Within DFT-PBEsol, monoclinic In2TaNbO8 (P2, #3) (-0.75% biaxial strain parallel to (010)) (remark: without LO-TO splitting) is found to have a top zone-centre optical mode of 803 cm^-1.
Within DFT (r2SCAN), tetragonal MgMoNi2C (P4/mmm, #123) (in the unit cell of MgFeNi2C) (remark: without LO-TO splitting) is found to have a top zone-centre optical mode of 862 cm^-1.
tetragonal W3Mo3Al2 (P-4m2, #115) was studied in EAM (force field) (remark: doubtful: it relaxed to a cell whose proportions differ from the given one's by over 8%; without LO-TO splitting), where its top zone-centre optical mode equals 309 cm^-1.
orthorhombic Ga5AlN6 (Cmmm, #65) (-1% biaxial strain parallel to (001)) was studied in DFT (r2SCAN) (remark: without LO-TO splitting), where its top zone-centre optical mode equals 676 cm^-1.
tetragonal Cd2AsI (I-42d, #122) was studied in CAM-B3LYP (remark: without LO-TO splitting), where its top zone-centre optical mode equals 252 cm^-1.
Within MACE-MPA-0 (machine-learned potential), orthorhombic Co5Ga (Cmmm, #65) (remark: without LO-TO splitting) is found to have a top zone-centre optical mode of 233 cm^-1.
Within DFT (r2SCAN), monoclinic AgSb3S6 (C2/m, #12) (remark: without LO-TO splitting) is found to have a top zone-centre optical mode of 323 cm^-1.
Within hybrid DFT (HSE06), MgY3N (Pmmm) (remark: without LO-TO splitting) is found to have a top zone-centre optical mode of 367 cm^-1.
Within PET-OMAD-S (machine-learned potential), rhombohedral Hf3Al2B4 (R32, #155) (+0.8% [1-100] uniaxial strain) (remark: without LO-TO splitting) is found to have a top zone-centre optical mode of 733 cm^-1.
Within DFT-PBEsol, cubic TiCu2Zn (Fm-3m, #225) (remark: without LO-TO splitting) is found to have a top zone-centre optical mode of 262 cm^-1.
Within DFT (r2SCAN), tetragonal ZrTiCo2Cu2In2 (P-4m2, #115) (-0.8% biaxial strain parallel to (110)) (remark: without LO-TO splitting) is found to have a top zone-centre optical mode of 243 cm^-1.
Within PET-MAD-S 1.6 (machine-learned potential), trigonal GaB2P2Sb (P3m1, #156) (remark: without LO-TO splitting) is found to have a top zone-centre optical mode of 737 cm^-1.
tetragonal Zr4AgCu (I422, #97) was studied in EAM (force field) (remark: without LO-TO splitting), where its top zone-centre optical mode equals 254 cm^-1.
1T-TaSe2 (P-3m1) was studied in rVV10 (remark: without LO-TO splitting), where its top zone-centre optical mode equals 250 cm^-1.
Within PET-OMat-S (machine-learned potential), tetragonal LaZr5Al4 (P4/mmm, #123) (remark: without LO-TO splitting) is found to have a top zone-centre optical mode of 284 cm^-1.
Within DFT-PBEsol, hexagonal Ti4C2PS (P-6m2, #187) (remark: without LO-TO splitting) is found to have a top zone-centre optical mode of 608 cm^-1.
tetragonal Sc2RuCd2 (I4/mmm, #139) was studied in PET-OMat-S (machine-learned potential) (remark: without LO-TO splitting), where its top zone-centre optical mode equals 290 cm^-1.
In experiments on SiC (3-layer polytype, F-43m), the highest zone-centre phonon is 795 cm⁻¹ (Raman). Within DFT (LDA), moissanite-6H (silicon carbide) (remark: without LO-TO splitting) is found to have a top zone-centre optical mode of 957 cm^-1.
In the lab, unstrained GeSe (gamma, hexagonal layered, P63mc) shows a highest zone-centre phonon of 269 cm⁻¹ (Raman spectroscopy). Within r2SCAN+rVV10, alpha-GeSe (Pnma) (+1% uniaxial strain along [010]) (remark: without LO-TO splitting) is found to have a top zone-centre optical mode of 234 cm^-1.
Within HSEsol, trigonal BaCaZn2Al2 (P-3m1, #164) (remark: without LO-TO splitting) is found to have a top zone-centre optical mode of 273 cm^-1.
Within PET-MAD-S 1.6 (machine-learned potential), cubic trivanadium silicide (-2% [110] uniaxial strain) (remark: without LO-TO splitting) is found to have a top zone-centre optical mode of 375 cm^-1.
rhombohedral CdTiBr6 (R-3, #148) was studied in BEEF-vdW (remark: without LO-TO splitting), where its top zone-centre optical mode equals 209 cm^-1.
Within PET-OMAD-S (machine-learned potential), tetragonal BeAg2PbTe4 (I-42m, #121) (remark: without LO-TO splitting) is found to have a top zone-centre optical mode of 470 cm^-1.
hexagonal ScInSe2 (P63/mmc, #194) (in the unit cell of ScInS2) was studied in HSE03 (remark: without LO-TO splitting), where its top zone-centre optical mode equals 330 cm^-1.